Calculated properties

Task: estimate the PBE result for cubic PbCsBr₃ (uniaxial [111] strain of -1.6%).
Answer: reciprocal of the direction-averaged inverse hole effective mass 0.179 m_e, energy relative to the unstrained structure 0.424 meV atom⁻¹ and σ_uniaxial (tensile > 0) -0.196 GPa
Experiment gives unstrained PbCsBr3 (Pnma) a hole mass of 0.26 m_e (angle-resolved photoelectron spectroscopy).

Q: What does PBE give for the barium tin titanium oxide Ba₃SnTi₂O₉ [P4/mmm] (uniaxial [001] strain of -1.6%)?
A: The mean transverse strain ε_trans is 0.433 %.

Task: estimate the SevenNet-0 (machine-learned potential) result for NbMoCo₁₀ intermetallic [R3̄].
Answer: formation energy from the elements -0.06 eV per atom

Task: estimate the PBE+U result for Cu2ScGaO4 [P-3m1].
Answer: bulk modulus 135 GPa

Q: What does SevenNet-l3i5 (machine-learned potential) give for Sr3MgNb2O9 [P-3m1] (+0.5% uniaxial strain along [11-20])?
A: The volume is 13.4 Å³ per atom.

Q: What does WC give for TiWS₃Se [P3m1]?
A: The mean density of states in a window of roughly ±0.2 eV centred on EF is 0.280 states/eV per atom.

Q: What does HSE06 give for a sheet of GeBi2STe3 (+3% uniaxial strain in its plane, at right angles to a shortest lattice vector) (remark: doubtful: the k-points may have missed a band edge, or a crossing of bands)?
A: The ionization energy is 5.70 eV.

Q: What does HSE06@PBE give for the lutetium tantalum oxide LuTaO₄ [P2/c]?
A: The calculated direct gap Eg,dir is 6.394 eV.

Q: What does PBEsol give for V₂TaCN₂ [Amm2] (remark: doubtful: it includes the strain energy of another functional's geometry)?
A: The formation energy from the elements is -1.12 eV per atom.

Q: What does MEAM (force field) give for MnFeNi₂ intermetallic [Pmmm]?
A: The volume is 11.6 Å³ per atom.

Task: estimate the PBEsol result for HfNbAl3C4 [P-6m2].
Answer: volume 11.3 Å³ per atom

Q: What does rev-vdW-DF2 give for LiPO2 [P4mm]?
A: The lowest zone-centre optic mode frequency (negative when imaginary) is -319.9 cm⁻¹.

Q: What does PBEsol give for BaSrMgTeO6 [F-43m]?
A: The lowest zone-centre optic mode frequency (negative when imaginary) is -45.49 cm⁻¹, the mean electronic dielectric constant ε∞ is 3.920, the polarization-averaged long-wavelength refractive index is 1.980 and the double refraction (ne − no) is 0.000.

Task: estimate the PBEsol result for Sc3In3AlN7 [Cm] (+3% biaxial strain in the (001) plane).
Answer: calculated direct gap Eg,dir 1.312 eV

Task: estimate the LDA result for Ge₂N₂O [Imm2].
Answer: formation energy from the elements -0.77 eV per atom

Task: estimate the PBE result for HfSrSb₂Te₂ [P4mm].
Answer: Hill shear modulus 26.89 GPa, Hill Young's modulus EH 68.89 GPa, single-crystal elastic constant C11 90.95 GPa, single-crystal elastic constant C12 58.35 GPa, single-crystal elastic constant C13 23.69 GPa and single-crystal elastic constant C33 85.81 GPa

Task: estimate the PBE result for SnHfGe₂O₈ [Cm] (remark: doubtful).
Answer: reciprocal of the direction-averaged inverse hole effective mass 5.061 m_e

Task: estimate the r²SCAN+rVV10 result for NiSr₂TeO₆ [I4/m] (remark: not the ground state).
Answer: magnetic moment 0.20 μ_B/atom

Task: estimate the HSE06@PBE result for MgZnO2 [Cm] (-1.5% biaxial strain in the (001) plane).
Answer: calculated band-gap energy 3.76 eV
In experiments on MgZnO2 (alloy, P63mc), the band gap is 4.5 eV (film).

Task: estimate the r²SCAN+rVV10 result for SrGa2Al2 [C2/m].
Answer: mean density of states in a window of roughly ±0.2 eV centred on EF 0.217 states/eV per atom

Task: estimate the HSE06 result for the tungsten molybdenum silicide W₂MoSi₆ [C222] (under biaxial strain of -1.2% in the (100) plane).
Answer: calculated direct gap Eg,dir 1.015 eV

Q: What does PBE give for the palladium niobium sulfide Pd₃Nb₂S₈ [Pbam] (in the unit cell of Pd₃Nb₂Se₈)?
A: The calculated band-gap energy is 0.69 eV.

Q: What does PBEsol give for cubic Mg₂Si?
A: The bulk modulus is 57 GPa.
In the lab, Mg2Si (Fm-3m) shows a bulk modulus of 55 GPa (Voigt average from measured stiffnesses).

Task: estimate the PBE+D3(BJ) result for beta-Si₃N₄ [P6₃/m] (under biaxial strain of +1.5% in the (112̄0) plane).
Answer: calculated direct gap Eg,dir 4.147 eV
In the lab, unstrained Si3N4 (γ, spinel, Fd-3m) shows a band gap of 5.05 eV.

Task: estimate the PBEsol result for SrCaRu2O6 [I-42m].
Answer: formation energy from the elements -1.87 eV per atom

Q: What does PBE+U give for Hg2CrO3 [C2/c]?
A: The magnetic moment is 0.00 μ_B/atom.

Task: estimate the PBE result for Au₃Pd₂Cu₂Al₂ intermetallic [P3m1] (uniaxial [0001] strain of -0.75%).
Answer: mean density of states in a window of roughly ±0.2 eV centred on EF 0.345 states/eV per atom

Task: estimate the PBE result for CoAl₂ intermetallic [Cmmm].
Answer: mean density of states in a window of roughly ±0.2 eV centred on EF 0.408 states/eV per atom

Q: What does optB88-vdW give for TiHfSrBaO₆ [P4/mmm] (remark: doubtful)?
A: The reciprocal of the direction-averaged inverse hole effective mass is 1.231 m_e.

Q: What does optB88-vdW give for MgSnO3 [R3m] (-1% biaxial strain in the (0001) plane)?
A: The energy relative to the unstrained structure is 3.022 meV atom⁻¹ and the mean in-plane stress σ∥ (positive = tensile) is -3.411 GPa.

Task: estimate the mBJ result for the tantalum niobium phosphide TaNb₃P₄ [P1] (P1-type order, 38% pairs of dissimilar atoms).
Answer: calculated band-gap energy 0.00 eV

Q: What does PET-MAD-S 1.6 (machine-learned potential) give for SiGe [R3̄m] (uniaxial [112̄0] strain of +3%)?
A: The energy relative to the unstrained structure is 7.033 meV atom⁻¹ and the σ_uniaxial (tensile > 0) is 3.506 GPa.